First-principles data

HfPtS4 in P2/m, -3.6% biaxial strain in the (100) plane by GW (G₀W₀@PBE) -> calculated band gap 1.22 eV
IGZO in Imma by PBEsol -> volume 11.6 Å³/atom
Al6Sb5As in Pm, +3% uniaxial strain along [100], other dimensions held by LDA -> hole mass (harmonic mean over directions) 0.157 m_e
GaBP2 in R3m by PET-OMAD-S (machine-learned potential) (remark: without LO-TO splitting) -> highest zone-center phonon 708 cm-1
SrTiO3 in Amm2, -1.5% uniaxial strain along [001] by PBE (remark: without LO-TO splitting) -> highest zone-center phonon 533 cm-1 [experimental value: unstrained SrTiO3 (cubic perovskite, Pm-3m): highest zone-centre phonon 544 cm⁻¹ (single crystal, 300 K, infrared ellipsometry)]
hafnium germanate in I41/a, at p = 20 GPa by LDA -> calculated smallest direct gap 4.661 eV
TiTaSi in Pnma by PW91 -> density of states within about 0.4 eV of the Fermi level 0.583 states/eV per atom
mercuric sulfide in P63mc by Stillinger-Weber (force field) -> volume 25.1 Å³/atom [experimental value: HgS (F-43m): volume 25.05 Å³/atom (diffraction)]
CaCdZnTe3 in P3m1 by PBE -> hole mass (harmonic mean over directions) 0.439 m_e
Sn3Ge3N8 in P-6, under uniaxial strain of +2% in the [1-100] direction by PET-OMAD-S+D3(BJ) (machine-learned potential) -> energy relative to the unstrained cell 1.772 meV/atom, uniaxial stress, positive in tension 2.142 GPa
SnZr3Ge4 in P-43m by MACE-MPA-0 (machine-learned potential) -> bulk modulus 54 GPa
alpha-gallium(III) nitride, uniaxial ε_[11-20] = +1.5%, ε_⊥ = 0 by PBE -> calculated band gap 1.83 eV [experimental value: unstrained GaN (P63mc): band gap 3.39 eV (300 K)]
TaNbVSi6 in P2 by PBE -> density of states within about 0.2 eV of the Fermi level 0.426 states/eV per atom
TiNb2CN2 in Imm2, under uniaxial strain of +1.5% in the [001] direction by PBEsol -> volume 10.4 Å³/atom
ZnAl2GeO6 in P-6m2, at 3 GPa by r²SCAN+D3(BJ) -> lattice constant a 3.113 Å, lattice constant c 11.94 Å, density 4.774 g/cm³, mean distance to the nearest neighbour 1.838 Å, shortest distance from O to its first shell of neighbours 1.797 Å, longest distance from O to its first shell of neighbours 1.892 Å
Au2CuSn3 in P-3m1, uniaxial ε_[0001] = +1.5%, ε_⊥ = 0 by PBEsol -> calculated band gap 0.00 eV